Computed values

rhombohedral ordered Sn0.2Si0.8C (space group R3m, No. 160) | PET-MAD-S 1.6 (machine-learned potential) | bulk modulus: 196 GPa
frohbergite (FeTe2) | DFT (PBE) | bulk modulus: 92 GPa
Sn3Ge4Si5 (space group P3m1) | GFN1-xTB (tight binding) | bulk modulus: 64 GPa
orthorhombic SbNbTe4 (space group Imma, No. 74) | PET-OMAD-S (machine-learned potential) | bulk modulus: 24 GPa
tetragonal IrCoSi2 (space group P4/mmm, No. 123) | PET-OMat-S (machine-learned potential) (remark: doubtful: it relaxed to a cell whose proportions differ from the given one's by over 8%) | bulk modulus: 218 GPa
In2Ga2As3Sb (space group Pm) | PET-MAD-S 1.6 (machine-learned potential) | bulk modulus: 54 GPa
orthorhombic WFe2B3 (space group Amm2, No. 38) | SevenNet-l3i5 (machine-learned potential) | bulk modulus: 266 GPa
tetragonal ordered AgCuSe0.5Te0.5 (space group P4mm, No. 99) | PET-OMAD-S (machine-learned potential) | bulk modulus: 74 GPa
WC-type NbN (space group P-6m2) | DFT (PBE) | bulk modulus: 314 GPa; vs measured: NbN (hexagonal epsilon-NbN, P63/mmc): bulk modulus 360 GPa (powder, synchrotron XRD in diamond-anvil cell)
wurtzite CdSe (space group P63mc) | DFT (PBE) | bulk modulus: 45 GPa; vs measured: bulk modulus 53 GPa (wurtzite)
SiGe (space group P63/mmc) | SevenNet-l3i5 (machine-learned potential) | bulk modulus: 88 GPa
zinc-blende ZrC | DFT (PBEsol) | bulk modulus: 154 GPa; vs measured: ZrC (Fm-3m): bulk modulus 206 GPa (298 K)
hexagonal ordered In0.5Ga0.5Se0.5Te0.5 (space group P-6m2, No. 187) | PBE+D3(BJ) | bulk modulus: 27 GPa
tetragonal YAlAs2 (space group P4/mmm, No. 123), with the lattice vectors of ScAlAs2 | PET-OMat-S (machine-learned potential) | bulk modulus: 113 GPa
cubic CsGeI3 (space group Pm-3m, No. 221) | AM05 | bulk modulus: 19 GPa
trigonal SnGe4C (space group P3m1, No. 156) | DFT (PBE) | bulk modulus: 57 GPa